* TiSiC2 [R3m]: PBE enthalpy of formation -0.12 eV per atom
* Al6MoTi [Cmmm]: PET-MAD-S 1.6 (machine-learned potential) enthalpy of formation -0.41 eV per atom
* Co10SmEu [Pmmm]: PBE+U enthalpy of formation 0.02 eV per atom
* Sr4ScNbO8 [C2/m]: MACE-MPA-0 (machine-learned potential) enthalpy of formation -3.11 eV per atom
* PbRuSrBaO6 [I-4]: PBE enthalpy of formation -1.73 eV per atom
* cobalt aluminide (CoAl) [R-3m]: PBEsol enthalpy of formation -0.22 eV per atom; vs measured: CoAl (Pm-3m): formation enthalpy -110 kJ/mol (thermochemical measurement)
* Mg2Cd3Se4Te [Cm]: PBE enthalpy of formation -0.81 eV per atom
* BiGaO3 [R-3c]: PBE+D3 enthalpy of formation -1.51 eV per atom